When Ga0.75Al0.25N (alloy, P63mc) is measured, the band gap is 3.95 eV (film, 106 nm, 300 K, spectroscopic ellipsometry). HSE06@PBE predicts that ordered Ga0.75Al0.25N (P3m1) (+2.4% biaxial strain in the (10-10) plane) has a calculated bandgap of 3.19 eV.
PBE gives ordered Mg0.5Cd0.5Se (R3m) (+1% biaxial strain in the (10-10) plane, other dimensions held) (remark: without LO-TO splitting) an ω_max(Γ) of 260 cm-1.